DFT results

* Ni6Lu3Si2 (No. 229): r²SCAN lattice parameter a 8.591 angstrom [lab value: a = 8.659 Å]
* Hf-doped wurtzite Al0.75Sc0.25N with Hf on 6.25% of cation sites and charge-compensating vacancies on 2.08% of cation sites, (0001) layer biaxially strained by -1%, one Al32Sc12Hf3N48 quasirandom cell, no configurational averaging: LDA (remark: not checked against measurements) lattice parameter a 3.226 angstrom, lattice parameter c 4.914 angstrom
* polar o-Hf0.5Zr0.5O2 with 6.25% of the cations replaced by B and 1.56% of the O sites left vacant as compensation, σ = 0, single SQS configuration, Hf15Zr15B2O63: r²SCAN (remark: not checked against measurements) lattice parameter a 5.259 angstrom, b-axis lattice constant 5.069 angstrom, lattice parameter c 5.068 angstrom
* perovskite SrTiO3, (110) film at +0.5% biaxial strain, space group Cc, pseudocubic axes a ≤ b: LDA (remark: not checked against measurements; its symmetry isn't settled) lattice parameter a 3.854 angstrom, b-axis length 3.854 angstrom, c 3.873 angstrom, formula unit volume Vfu 57.53 Å3, mean octahedron–anion–octahedron bond angle 170.8 °, largest absolute difference between a cell angle and 90° 0.6 °